At the hybrid DFT (HSE06) level, SnPb5Te6 (P-31m) shows a bulk modulus of 41 GPa.
At the PET-OMat-S (machine-learned potential) level, the Rh-Al compound RhAl$_{3}$ (Cmcm, no. 63) shows a bulk modulus of 111 GPa.
According to PET-OMat-S (machine-learned potential), Cu$_{2}$HfS$_{3}$ (copper hafnium sulfide) (P2$_{1}$/m, no. 11) has a bulk modulus of 61 GPa.
According to PET-OMat-S+D3(BJ) (machine-learned potential), Cs$_{2}$BaSrCl$_{6}$ (cesium barium strontium chloride) (P4/m, no. 83) has a bulk modulus of 20 GPa.
According to PET-MAD-S 1.6 (machine-learned potential), D022 TaPt$_{3}$ has a bulk modulus of 222 GPa.
At the SevenNet-0 (machine-learned potential) level, the Zr-Cr-Mn-Fe compound Zr$_{2}$CrMnFe$_{2}$ (C2/m, no. 12) shows a bulk modulus of 133 GPa.
At the PET-OMAD-S (machine-learned potential) level, CsRbMg$_{2}$As$_{2}$ (cesium rubidium magnesium arsenide) (P4mm, no. 99) shows a bulk modulus of 22 GPa.
According to DFT (PBEsol), zinc-blende InP (F-43m, no. 216) has a bulk modulus of 67 GPa. In experiments on InP (F-43m), the bulk modulus is 71 GPa (from measured elastic constants).